r2SCAN meta-GGA predicts that Cs2Rb2AuI2Br in Cmmm has a formation enthalpy of -1.5 eV atom⁻¹.
AFQMC gives MgSrO2 in No. 129 a crystal binding energy relative to isolated atoms of 5.065 eV atom⁻¹.
r2SCAN meta-GGA gives SnCd2Mg in No. 123 (on the lattice of MgAg2Sn) an electronic DOS in a window of about ±0.2 eV centered on the Fermi energy of 0.301 states/eV per atom and a Fermi velocity averaged over the Fermi surface of 13.16 10⁵ m/s.
PET-OMat-S (machine-learned potential) gives Bi2SnZn in No. 122 a bulk modulus of 35 GPa.
PET-OMAD-S (machine-learned potential) predicts that ZrMgP2 in No. 166 (remark: without LO-TO splitting) has a highest-frequency Γ mode without LO–TO splitting of 318 cm^-1.
r2SCAN meta-GGA predicts that SnMg2GeN4 in No. 31 (remark: doubtful) has a reciprocal of the direction-averaged inverse hole effective mass of 0.746 m₀.
HSE06 hybrid DFT gives Sn2HfGeO8 in No. 65 a calculated minimum direct band gap of 3.673 eV.
revTPSS gives NiIrScMg in No. 216 an electronic DOS in a window of about ±0.2 eV centered on the Fermi energy of 0.384 states/eV per atom and a Fermi velocity averaged over the Fermi surface of 4.167 10⁵ m/s.
r2SCAN meta-GGA predicts that Mg2SnTl2Te4 in No. 12 has a reciprocal of the direction-averaged inverse hole effective mass of 0.311 m₀.
AM05 gives Sc2Ir in I4/mmm a formation enthalpy of -0.6 eV atom⁻¹.
DD-RSH-CAM predicts that Mg2SeTe in No. 122 (at 6 GPa) has a calculated band-gap energy of 4.0 eV.
r²SCAN+rVV10 predicts that NiTa2S6 in P42/mnm (remark: doubtful: it includes the strain energy of another functional's geometry) has a formation enthalpy of -0.9 eV atom⁻¹.
DFT (PBEsol) gives Al3InP3Sb in No. 25 (-1.5% biaxial strain in the (001) plane) (remark: without LO-TO splitting) a highest-frequency Γ mode without LO–TO splitting of 432 cm^-1.
M11 gives GeSi2 in No. 119 (-3% biaxial strain in the (001) plane) a calculated minimum direct band gap of 5.501 eV.
PET-OMat-S (machine-learned potential) gives SnNi8Y2Ge in No. 71 a formation enthalpy of -0.4 eV atom⁻¹.
PET-OMat-S (machine-learned potential) gives CoFe2Ir6Zr3 in No. 12 a mean atomic volume of 15 Å³ per atom.
DFT (PBEsol) predicts that Zn5S3Te2 in No. 5 has a static εr of 10.
DFT-LDA gives Na2CuAs in Cmcm (+2% uniaxial strain along [001]) a calculated band-gap energy of 0.5 eV.
r2SCAN meta-GGA gives Mg5Se3Te2 in No. 44 a mean atomic volume of 29 Å³ per atom.
AM05 predicts that In2ZnCu3Hf3Mg3 in No. 44 (remark: doubtful: it includes the strain energy of another functional's geometry) has a formation enthalpy of -0.1 eV atom⁻¹.
PET-MAD-S 1.6 (machine-learned potential) predicts that lonsdaleite germanium (-3% uniaxial strain along [1-100]) has a mean atomic volume of 23 Å³ per atom. In experiments on unstrained Ge (Fd-3m), the volume is 22.63 Å³/atom (298 K, diffraction).
HSE06 hybrid DFT predicts that InPd3Pt4 in No. 139 (on the lattice of Pt4Pd3Al) has a calculated band-gap energy of 0.0 eV.
optPBE-vdW gives CrPb2SbO6 in No. 12 a CBM effective mass of 1.34 m₀.
M05 gives Mo3WS6Te2 in No. 156 (+2.4% biaxial strain in the (0001) plane) a calculated minimum direct band gap of 2.061 eV.
DFT-LDA predicts that rocksalt magnesium monoxide (+2% uniaxial strain along [001]) has a calculated minimum direct band gap of 4.870 eV. In experiments on unstrained MgO (magnesia, Fm-3m), the band gap is 7.8 eV.
r2SCAN meta-GGA predicts that Ac2NOBr in P3m1 has a static εr of 12.
DFT (PBEsol) gives YPdSi2 in R-3m a bulk modulus of 119 GPa.
DFT-LDA predicts that LaSH in No. 187 has a stiffness matrix element C13 of 41.28 GPa, a stiffness matrix element C33 of 174.8 GPa, a stiffness matrix element C44 of 50.97 GPa, a VRH Poisson's ratio of 0.244, a polycrystalline longitudinal sound velocity of 5.517 km s⁻¹ and a speed of sound (shear waves, polycrystal) of 3.212 km s⁻¹.
DFT-LDA predicts that Ta2ZrSi2C5 in P3m1 has a calculated band-gap energy of 0.0 eV.
optPBE-vdW gives Sc2AlSiGe in Imm2 an electronic DOS in a window of about ±0.2 eV centered on the Fermi energy of 0.514 states/eV per atom.
DFT (PBEsol) predicts that VWN2 in No. 174 has a stiffness matrix element C33 of 893.9 GPa, a stiffness matrix element C44 of 213.9 GPa, a VRH Poisson's ratio of 0.229, a polycrystalline longitudinal sound velocity of 7.786 km s⁻¹, a speed of sound (shear waves, polycrystal) of 4.615 km s⁻¹ and a ΘD (elastic) of 725.4 K.
DFT-LDA predicts that calcium fluosilicate in No. 225 (remark: doubtful) has a reciprocal of the direction-averaged inverse hole effective mass of 4.311 m₀.